First-principles data

Calculations on AgCu4 (space group C2/m, No. 12) with r2SCAN yield a cell volume per atom of 12.7 Å³ per atom.
Calculations on NbPbS2 (space group P63/mmc, No. 194) with PET-OMAD-S (machine-learned potential) yield a cell volume per atom of 21.3 Å³ per atom.
Calculations on BNi3Ti3 (space group Fd-3m, No. 227) with PBE yield a cell volume per atom of 12.8 Å³ per atom.
Calculations on zincblende CdS (space group F-43m, No. 216) (at a pressure of 4 GPa) with PET-MAD-S 1.6 (machine-learned potential) yield a cell volume per atom of 23.9 Å³ per atom. Experiment gives CdS (F-43m) at ambient pressure a volume of 24.81 Å³/atom (diffraction).
With r2SCAN, we obtain for O6PbSrTi2 (space group P4/mmm, No. 123) (biaxial ε∥ = +0.75%, (001) plane) a cell volume per atom of 12.2 Å³ per atom.
Calculations on Fe4MgNiO8 (space group R3m, No. 160) (biaxial ε∥ = -2.4%, (0001) plane) with PBEsol (remark: not the ground state; doubtful: the cells may be in different spin or electronic states, so their differences needn't come from the stated change) yield a cell volume per atom of 9.4 Å³ per atom.
Calculations on AgW (space group Pm-3m, No. 221) with EAM (force field) yield a cell volume per atom of 16.5 Å³ per atom.
Calculations on ordered Ga0.5Al0.5As (space group P3m1, No. 156) with PET-OMat-S (machine-learned potential) yield a cell volume per atom of 23.7 Å³ per atom.
Calculations on CoPd (space group C2/m, No. 12) (biaxial ε∥ = +0.5%, (100) plane) with MEAM (force field) yield a cell volume per atom of 13.0 Å³ per atom.
Calculations on mitrofanovite Pt3Te4 (biaxial ε∥ = +3%, (0001) plane) with r²SCAN+rVV10 yield a cell volume per atom of 24.4 Å³ per atom. Measurements on unstrained Pt3Te4 (R-3m) find a volume of 23.21 Å³/atom (diffraction).
With PBE, we obtain for ordered Hf0.75Ti0.25W2 (space group R3m, No. 160) (under uniaxial strain of -1.6% in the [0001] direction) a cell volume per atom of 18.1 Å³ per atom.
With PET-OMAD-S (machine-learned potential), we obtain for C3Hf4N (space group Cmmm, No. 65) a cell volume per atom of 12.0 Å³ per atom.
With SevenNet-0+D3(BJ) (machine-learned potential), we obtain for ordered In0.5Ga0.5P0.25Sb0.25As0.5 (space group C2, No. 5) a cell volume per atom of 26.1 Å³ per atom.
With r2SCAN, we obtain for LiAuO (space group Fddd) (at 10 GPa) a cell volume per atom of 11.6 Å³ per atom.
Calculations on BPbSc3 (space group Pm-3m, No. 221) with rSCAN yield a cell volume per atom of 20.5 Å³ per atom. Experimentally, BPbSc3 (Pm-3m) has a volume of 19.75 Å³/atom (diffraction).
With PBEsol, we obtain for Al5GaP6 (space group Cm, No. 8) (under uniaxial strain of -0.8% in the [010] direction) a cell volume per atom of 20.3 Å³ per atom.
With PBE, we obtain for GeSiO4 (space group P321) (-0.8% biaxial strain in the (0001) plane) a cell volume per atom of 17.1 Å³ per atom.
Calculations on ZnSn3O4 (space group P4mm) with MACE-MPA-0+D3(BJ) (machine-learned potential) yield a cell volume per atom of 17.2 Å³ per atom.
With PBE+D3(BJ), we obtain for Zr2Sn2SSe7 (space group Cm) (-3% biaxial strain in the (100) plane) a cell volume per atom of 24.1 Å³ per atom.
Calculations on 39R-CSi (space group R3m, No. 160) with SevenNet-l3i5+D3(BJ) (machine-learned potential) yield a cell volume per atom of 10.3 Å³ per atom. In experiments on CSi (P3m1), the volume is 10.34 Å³/atom (diffraction).
Calculations on O4TiW (space group Cmmm, No. 65) with PET-MAD-S 1.6 (machine-learned potential) yield a cell volume per atom of 10.8 Å³ per atom.
Calculations on F3NbRb (space group Pm-3m, No. 221) (at a pressure of 4 GPa) with PBE yield a cell volume per atom of 15.8 Å³ per atom.
Calculations on Ga5Al3N8 (space group P3m1) (+1% uniaxial strain along [1-100]) with PET-MAD-S 1.6 (machine-learned potential) yield a cell volume per atom of 11.1 Å³ per atom.
With PET-OMat-S (machine-learned potential), we obtain for Mn2Fe2CoNi3 (space group P4mm) (+1.5% biaxial strain in the (001) plane) a cell volume per atom of 11.3 Å³ per atom.
Calculations on Ga2Se4Zn (space group Aem2, No. 39) with PBE+D3(BJ) yield a cell volume per atom of 24.2 Å³ per atom.
Calculations on In2N3Y (space group P-3m1, No. 164) with LDA yield a cell volume per atom of 12.8 Å³ per atom.
With PBEsol, we obtain for ordered Si0.75Ge0.25O2 (space group C2, No. 5) a cell volume per atom of 14.8 Å³ per atom.
With GFN1-xTB (tight binding), we obtain for ordered W0.25Mo0.75S1.5Se0.5 (space group Cm, No. 8) (biaxial ε∥ = +3%, (100) plane) (remark: doubtful: it relaxed to a cell whose proportions differ from the given one's by over 8%) a cell volume per atom of 19.0 Å³ per atom.
Calculations on Ca2O6SnTi (space group P4/mmm, No. 123) with MACE-MPA-0 (machine-learned potential) yield a cell volume per atom of 12.6 Å³ per atom.
With WC, we obtain for As2Pd (space group Pa-3, No. 205) a cell volume per atom of 18.3 Å³ per atom. In experiments on it, the volume is 17.81 Å³/atom (diffraction).
Calculations on CoNi3Si8 (space group I4/mmm, No. 139) with r2SCAN yield a cell volume per atom of 12.8 Å³ per atom.
With Stillinger-Weber (force field), we obtain for CdZn3S4 (space group P3m1) (+1% biaxial strain in the (0001) plane) a cell volume per atom of 21.2 Å³ per atom.